Ir-Pt-Al compound IrPt3Al2 [Pmma]; DFT-r2SCAN; V/N 14.4 A^3/atom
Ba8Bi15SbO48 [P312]; DFT-r2SCAN; V/N 17.4 A^3/atom
V3SiN [Cmcm]; r²SCAN+rVV10; V/N 11.2 A^3/atom
gamma-Ni, non-spin-polarized; DFT-r2SCAN; V/N 10.4 A^3/atom [observed: Ni (Fm-3m): volume = 10.94 Å³/atom (diffraction)]
rubidium palladium sulfide Rb2PdS8 [I4_1/acd]; r²SCAN+rVV10; V/N 26.6 A^3/atom
palladium indium selenide Pd5InSe2 [I4/mmm]; r²SCAN+rVV10; V/N 18.1 A^3/atom
1T-ZrTe2; r²SCAN+D4; V/N 31.5 A^3/atom
silver bismuth selenide Ag3BiSe3 [P-31m]; r²SCAN+rVV10; V/N 24.0 A^3/atom